Within PBE, hcp aluminium (#194) is found to have a bulk modulus of 76 GPa. Experimentally, Al (Fm-3m) has a bulk modulus of 72 GPa (298 K).
Within PBEsol, trigonal Zr2MoN3 (#164) (uniaxial strain ε = -1.6% along [0001]) is found to have a mean transverse strain of 0.611 %.
Within PBE+D3(BJ), InGaTe2 (P63mc) (remark: without LO-TO splitting) is found to have a top optical phonon of 247 cm-1.
Within WC, Ni3TlTe3 (P63/m) (remark: doubtful: it includes the strain energy of another functional's geometry) is found to have an energy of formation of -0.18 eV/atom.
hexagonal Ta2NbN3 (#189) (uniaxial strain ε = +3% along [0001]) was studied in r2SCAN, where its density of states within about 0.4 eV of the Fermi level equals 0.107 states/eV per atom, its energy relative to the unstrained cell equals 17.89 meV/atom and its uniaxial stress, positive in tension equals 16.18 GPa.
Within PBEsol, LiCdPtSn (F-43m) is found to have an elastic constant C44 of 56.34 GPa and a Poisson's ratio (Hill average) of 0.363.
trigonal ordered In0.5Ga0.5AlS3 (#164) was studied in PBE, where its mean electron mass equals 0.46 m_e.
orthorhombic MoSi2C3 (#44) (uniaxial strain ε = -0.75% along [100]) was studied in LDA, where its density of states within about 0.2 eV of the Fermi level equals 0.446 states/eV per atom.
Within r2SCAN, trigonal ordered CdS0.5Se0.5 (#156) is found to have a volume of 27.2 Å³/atom.
Within r2SCAN, tetragonal Rb3NbO8 (#121) is found to have a mean electron mass of 2.31 m_e.
cubic La3Tl (#221) ((001) plane strained biaxially by +1.5%) was studied in r2SCAN+D3(BJ), where its volume equals 32.1 Å³/atom. Experiment gives unstrained La3Tl (Pm-3m) a volume of 33.75 Å³/atom (diffraction).
Within r2SCAN+rVV10, BaMnSb2 (I-4m2) (at 8 GPa) is found to have a largest spin moment on one atom of 3.993 μB. Measurements on BaMnSb2 (I4/mmm) find an ordered moment of 3.95 μB (for Mn, at 4 K, by neutron diffraction, on a single crystal).
Within PBEsol, Ba2MnFeO6 (P4/mmm) (+1% biaxial strain in the (001) plane) is found to have a net moment of 0.67 μB/atom.
Within PBEsol, CrF3 (R-3c) (spins ferromagnetic) is found to have a lattice constant a of 4.903 Å, a lattice constant c of 13.24 Å, a density of 3.940 g/cm³ and a mean distance to the nearest neighbour of 1.909 Å. Experimentally, CrF3 (VF3 type, R-3c) has a = 4.989, c = 13.219 Å. Experimentally, CrF3 (rhombohedral, R-3c) has a density of 3.8 g/cm³.
hexagonal MgV6As3P (#187) was studied in PBE, where its net moment equals 0.00 μB/atom.
Within SevenNet-0 (machine-learned potential), anti-K2NiF4-type Sr4Sb2O is found to have a bulk modulus of 40 GPa.